Computed values

DFT-LDA gives monoclinic lithium metaniobate (LiNbO<sub>3</sub>) (C2/m) (uniaxially strained by +1.6% along [010]) a hole eff. mass (directional harmonic avg.) of 1.329 m_0, a strain energy of 1.494 meV atom⁻¹ and a stress along the uniaxial loading direction (positive for tension) of 2.701 GPa.
DFT (PBE) predicts that MgCoO2 (P3m1) (remark: not the ground state; doubtful: the gap is so narrow that the bands may be inverted) has a hole eff. mass (directional harmonic avg.) of 0.954 m_0.
revPBE predicts that hexagonal AgCo (P-6m2) (AFM, alternating (10-10) planes) has a total magnetic moment per atom of 0.00 μB per atom.
DFT (PBE) predicts that rhombohedral AgAl<sub>2</sub>Cu (R3m) (under biaxial strain of -2% in the (11-20) plane) has a density of states within about 0.2 eV of the Fermi energy of 0.305 states/eV per atom, a strain energy of 6.460 meV atom⁻¹ and an average in-plane stress (tensile positive) of -2.869 GPa.
DFT (PBE) gives AlSb (F-43m) a ρ<sub>calc</sub> of 4.081 g/cm3, a mean distance to the closest neighbouring atom of 2.699 Å, an a of 6.232 Å and an average nearest-neighbor distance at the 4-coordinate Sb site of 2.699 Å. As measured, it has a density of 4.26 g/cm³ (300 K) and a = 6.14 Å (cubic).
PET-MAD-S 1.6+D3(BJ) (machine-learned potential) predicts that indium mononitride (InN) has a second-order elastic constant C<sub>44</sub> of 48.25 GPa, a Poisson's ratio (Hill) of 0.332, a hardness (Vickers, empirical estimate) of 8.178 GPa, a longitudinal sound velocity v<sub>l</sub> (polycrystalline) of 5.564 km/s, a transverse sound velocity v<sub>t</sub> of the polycrystalline aggregate of 2.793 km/s and a Θ<sub>D</sub> (elastic) of 374.8 K. In the lab, it shows a Vickers hardness of 11.2 GPa and a Debye temperature of 660 K (298 K). In the lab, InN (P63mc) shows a C44 of 55 GPa (film, grazing-incidence inelastic x-ray scattering).
r2SCAN meta-GGA gives monoclinic Al<sub>3</sub>N<sub>8</sub>Ti<sub>5</sub> (C2/m) a volume of 9.1 A^3/atom.
optB88-vdW predicts that hexagonal ordered Co<sub>2</sub>Si<sub>0.25</sub>Ge<sub>0.75</sub> (P-6m2) has a theoretical bandgap of 0.00 eV.
DFT (PBEsol) gives tetragonal germanium(IV) oxide a ρ<sub>calc</sub> of 6.144 g/cm3, a mean distance to the closest neighbouring atom of 1.885 Å, an a of 4.426 Å, a unit cell dimension c of 2.887 Å and an average nearest-neighbor distance at the 6-coordinate Ge site of 1.896 Å. Measurements on it find a density of 6.24 g/cm³ (tetragonal) and a = 4.395, c = 2.852 Å (argutite (tetragonal)).
PET-OMat-S+D3(BJ) (machine-learned potential) gives Hf2TiSiO8 (I-4m2) (-1% biaxial strain in the (001) plane) a strain energy of 2.807 meV atom⁻¹ and an average in-plane stress (tensile positive) of -3.974 GPa.
MACE-MPA-0 (machine-learned potential) gives orthorhombic CHf<sub>4</sub>P<sub>3</sub> (Pmmm) an incompressibility of 150 GPa.
DFT (PBE) predicts that orthorhombic In<sub>4</sub>Ni (Ccce) (under biaxial strain of +2% in the (001) plane) has a density of states within about 0.4 eV of the Fermi energy of 0.494 states/eV per atom.
DFT (PBE) gives spinel CdIn2Se4 (Fd-3m) (+2.4% uniaxial strain along [111]) an a of 11.62 Å, a ρ<sub>calc</sub> of 5.570 g/cm3, a mean distance to the closest neighbouring atom of 2.733 Å, a shortest In–neighbor distance in the first coordination shell of 2.790 Å, a longest In–X distance (X = first-shell neighbor) of 2.801 Å and a mean lateral strain ε<sub>lat</sub> of -0.604 %. Measurements on unstrained CdIn2Se4 (tetragonal pseudocubic, P-42m) find a density of 5.54 g/cm³.
rev-vdW-DF2 predicts that WMoS3Se (R3m) (-1.5% biaxial strain in the (0001) plane) has an a of 3.157 Å, a unit cell dimension c of 37.82 Å, a ρ<sub>calc</sub> of 6.944 g/cm3, a mean distance to the closest neighbouring atom of 2.427 Å, a shortest Mo–neighbor distance in the first coordination shell of 2.407 Å and a longest Mo–X distance (X = first-shell neighbor) of 2.407 Å.
PET-OMat-S (machine-learned potential) predicts that monoclinic CrHfN<sub>4</sub>Zr<sub>2</sub> (C2/m) has a lowest zone-centre optic mode frequency (negative when imaginary) of 86.16 cm^-1.
r2SCAN meta-GGA gives rhombohedral ordered GeTe<sub>0.5</sub>Se<sub>0.5</sub> (R3m) (under biaxial strain of -2% in the (0001) plane) a theoretical bandgap of 0.15 eV.
DFT (PBEsol) predicts that cubic ordered Al<sub>0.75</sub>Ga<sub>0.25</sub>As (P-43m) (under biaxial strain of -1.5% in the (111) plane) has a strain energy of 5.343 meV atom⁻¹ and an average in-plane stress (tensile positive) of -2.498 GPa.
B3LYP+D3(BJ) predicts that ScGaO3 (R32) (+2.4% biaxial strain in the (0001) plane, other dimensions held) has a theoretical bandgap of 5.19 eV.
SevenNet-l3i5 (machine-learned potential) gives NbP (Fm-3m) a volume of 16.4 A^3/atom.
DFT (PBE) gives cubic BaO<sub>3</sub>Re (Pm-3m) a density of states within about 0.2 eV of the Fermi energy of 0.607 states/eV per atom.
GW (G₀W₀@PBE) predicts that zinc telluride (ZnTe) has a theoretical minimum direct band gap of 1.753 eV. In the lab, it shows a band gap of 2.26 eV (bulk).
r2SCAN meta-GGA predicts that monoclinic O<sub>6</sub>Te<sub>2</sub>TiZr<sub>3</sub> (Pm) ((010) in-plane biaxial strain of +1.6%, no out-of-plane cell relaxation) has a mean distance to the closest neighbouring atom of 2.136 Å, a shortest Te–neighbor distance in the first coordination shell of 2.719 Å and a longest Te–X distance (X = first-shell neighbor) of 2.916 Å.
PET-OMAD-S (machine-learned potential) predicts that monoclinic GeHfO<sub>8</sub>Si<sub>2</sub> (Pm) (under biaxial strain of +3% in the (010) plane) has a strain energy of 21.74 meV atom⁻¹ and an average in-plane stress (tensile positive) of 11.56 GPa.
DFT (PBE) predicts that half-Heusler lanthanum platinum bismuthide (F-43m) has a lowest zone-centre optic mode frequency (negative when imaginary) of 80.41 cm^-1.
DFT (PBE) predicts that TbNiAu2Cu8 (P6_3/mmc, No. 194) has a formation energy per atom of -0.15 eV atom⁻¹.
DFT (PBEsol) predicts that cubic Al<sub>4</sub>AsN<sub>3</sub> (P-43m) (remark: doubtful: the k-mesh, or the interpolation on it, may be too coarse) has an arithmetic mean of the Voigt and Reuss shear moduli of 22.42 GPa, a VRH-averaged elastic modulus E of 63.13 GPa, a second-order elastic constant C<sub>11</sub> of 136.7 GPa, a second-order elastic constant C<sub>12</sub> of 102.4 GPa, a second-order elastic constant C<sub>44</sub> of 26.84 GPa and a Poisson's ratio (Hill) of 0.408.
DFT (PBEsol) predicts that trigonal O<sub>9</sub>RuSr<sub>3</sub>TiZr (P3m1) (uniaxially strained by -0.8% along [0001]) has a largest on-site spin moment of 1.026 μB, a strain energy of 0.499 meV atom⁻¹ and a stress along the uniaxial loading direction (positive for tension) of -1.645 GPa.
DFT (PBE) predicts that orthorhombic ordered Si<sub>0.25</sub>Ge<sub>0.75</sub>O<sub>2</sub> (Immm) (under biaxial strain of -1% in the (001) plane) has a strain energy of 4.217 meV atom⁻¹ and an average in-plane stress (tensile positive) of -6.869 GPa.
AM05 predicts that trigonal ordered In<sub>0.5</sub>Ga<sub>0.5</sub>N (P3m1) has a theoretical minimum direct band gap of 0.334 eV. Measurements on In0.5Ga0.5N (alloy, wurtzite, P63mc) find a band gap of 1.75 eV (film, 295 K, optical absorption).
DFT (PBE) gives 2H-gallium monoarsenide a lowest zone-centre optic mode frequency (negative when imaginary) of 56.28 cm^-1.
PBE+D3(BJ) gives monoclinic HfPtS<sub>4</sub> (P2/m) a CBM effective mass of 0.43 m_0.
DFT (PBEsol) predicts that SnSi4C5 (R3m) has a theoretical bandgap of 0.68 eV.